Calculated properties

Q: What does GGA-PBEsol give for ZrTaCN in P3m1?
A: The average volume per atom is 11.4 Å³ per atom.

Q: What does GGA-PBE give for AgAu in P4/mmm?
A: The average volume per atom is 17.7 Å³ per atom.

Task: estimate the GGA-PBEsol result for SiC₇ in P4̄3m.
Answer: isotropic aggregate V_P 15.35 km s⁻¹, polycrystalline transverse sound velocity 10.01 km s⁻¹ and θ_D from the mean sound velocity 1723 K

Task: estimate the GGA-PBEsol result for InAlN2 in R3m (on the lattice of GaAlN2).
Answer: harmonic mean of the directional hole effective masses 0.476 m_0

Task: estimate the GGA-PBEsol result for rock-salt tantalum(IV) carbide (at 5 GPa).
Answer: average volume per atom 10.8 Å³ per atom
In experiments on TaC (Fm-3m) at ambient pressure, the volume is 11.04 Å³/atom (diffraction).

Q: What does PET-OMAD-S (machine-learned potential) give for ZnCdMgS₃ in P3m1?
A: The E_f is -0.94 eV per atom.

Q: What does GGA-PBEsol give for ZnTe in F-43m (-1.5% biaxial strain in the (110) plane)?
A: The average volume per atom is 27.4 Å³ per atom.
In experiments on unstrained ZnTe (F-43m), the volume is 28.22 Å³/atom (diffraction).

Task: estimate the HSE result for CuAu-ordered Ga2PAs in P-4m2 (-1% biaxial strain in the (001) plane).
Answer: theoretical direct band gap 2.052 eV
In the lab, GaP0.5As0.5 (alloy, F-43m) shows a smallest direct gap of 2.04 eV (polycrystal, 1e+17 carriers per cm³, 300 K, electroreflectance).